Calculated properties

| Crystal | measured | Method | V/N [Å³/atom] |
|---|---|---|---|
| rock-salt ytterbium(II) selenide | volume 22.67 Å³/atom (diffraction) | r2SCAN | 24.7 |